First-principles data

At the r²SCAN level, Bi4In4O15(OH) (space group Pm) (spin polarization neglected) shows an average volume per atom of 13.1 Å^3/atom. In experiments on BiVO4 (Pbcn), the volume is 13.44 Å³/atom (diffraction). At the r2SCAN+rVV10 level, BiVO4 (space group Pbcn) shows an average volume per atom of 13.1 Å^3/atom. At the GGA-PBEsol level, Mo3Al2C (space group P4132) shows an average volume per atom of 13.2 Å^3/atom. According to r²SCAN, TiVMo2 (space group Fm-3m) has an average volume per atom of 14.9 Å^3/atom. At the r2SCAN+rVV10 level, Y3TaO4Br6 (space group P63/m) (spin polarization neglected) shows an average volume per atom of 21.8 Å^3/atom. According to r2SCAN+rVV10, CsHf2I9 (space group P2/c) has an average volume per atom of 41.4 Å^3/atom. According to HSEsol, Pb7Al16SbTe32 (space group I422) has an average volume per atom of 30.7 Å^3/atom. At the r²SCAN level, Pd8Zn2Sb (space group C2/m) shows an average volume per atom of 15.1 Å^3/atom. At the r2SCAN+rVV10 level, SiTeS (space group P21/c) shows an average volume per atom of 29.1 Å^3/atom. As measured, NaNbO3 (Pmc21) has a volume of 12.28 Å³/atom (diffraction). At the r2SCAN+rVV10 level, Q-phase sodium metaniobate shows an average volume per atom of 11.7 Å^3/atom. According to r²SCAN, TaNiAs (space group Pnma) has an average volume per atom of 14.0 Å^3/atom. At the vdW-DF3-opt2 level, CaSn2P2 (space group R-3m) shows an average volume per atom of 24.5 Å^3/atom. According to GGA-PBEsol, ordered W0.5Mo0.5 (space group Cmmm) has an average volume per atom of 15.5 Å^3/atom. At the r²SCAN level, Ca2Rh12Ge7 (space group P-6) shows an average volume per atom of 15.6 Å^3/atom. At the r²SCAN level, rock-salt yttrium(II) oxide shows an average volume per atom of 13.8 Å^3/atom. According to r2SCAN+rVV10, MgPSe2S (space group C2/m) has an average volume per atom of 23.0 Å^3/atom. At the GGA-PBEsol level, Sc32AuSb31 (space group Im-3m) shows an average volume per atom of 22.6 Å^3/atom. According to r2SCAN+rVV10, Th2AlC2 (space group I4/mmm) has an average volume per atom of 18.5 Å^3/atom. At the r²SCAN level, Ho2Rh3Si5 (space group Ibam) shows an average volume per atom of 16.2 Å^3/atom. At the r²SCAN level, Zn5Al4 (space group I4/mmm) shows an average volume per atom of 15.2 Å^3/atom. At the r2SCAN+rVV10 level, ordered Hf0.5Zr1.5N (space group P-3m1) shows an average volume per atom of 16.0 Å^3/atom. At the r2SCAN+rVV10 level, TmNiSn (space group Pnma) shows an average volume per atom of 19.2 Å^3/atom. Experiment gives NdBO3 (P-1) a volume of 12.10 Å³/atom (293 K, diffraction). At the r2SCAN+rVV10 level, ν-neodymium borate shows an average volume per atom of 11.9 Å^3/atom. At the rev-vdW-DF2 level, BiAsSe3 (space group R3m) shows an average volume per atom of 25.9 Å^3/atom. At the GGA-PBEsol level, Ba7ZrTa16O48 (space group P1) shows an average volume per atom of 15.3 Å^3/atom. According to r²SCAN, Ba2Cu2O3 (space group C2/m) has an average volume per atom of 21.1 Å^3/atom. At the r2SCAN+rVV10 level, Ca3Te2Se (space group P-3m1) shows an average volume per atom of 29.8 Å^3/atom. In the lab, CaZrO3 (Pm-3m) shows a volume of 12.99 Å³/atom (diffraction). At the HSE level, CaZrO3 (space group R3c) shows an average volume per atom of 13.2 Å^3/atom. According to r²SCAN, In12V3ReO28 (space group Imm2) has an average volume per atom of 12.1 Å^3/atom. According to r²SCAN, Sc8RuCu2 (space group C2/m) has an average volume per atom of 20.2 Å^3/atom. Measurements on NiP (Pbca) find a volume of 12.72 Å³/atom (diffraction). At the r²SCAN level, NiP (space group Cmc21) shows an average volume per atom of 12.2 Å^3/atom. According to r2SCANh, Sr16ZrGe15O48 (space group Fm-3m) has an average volume per atom of 11.1 Å^3/atom.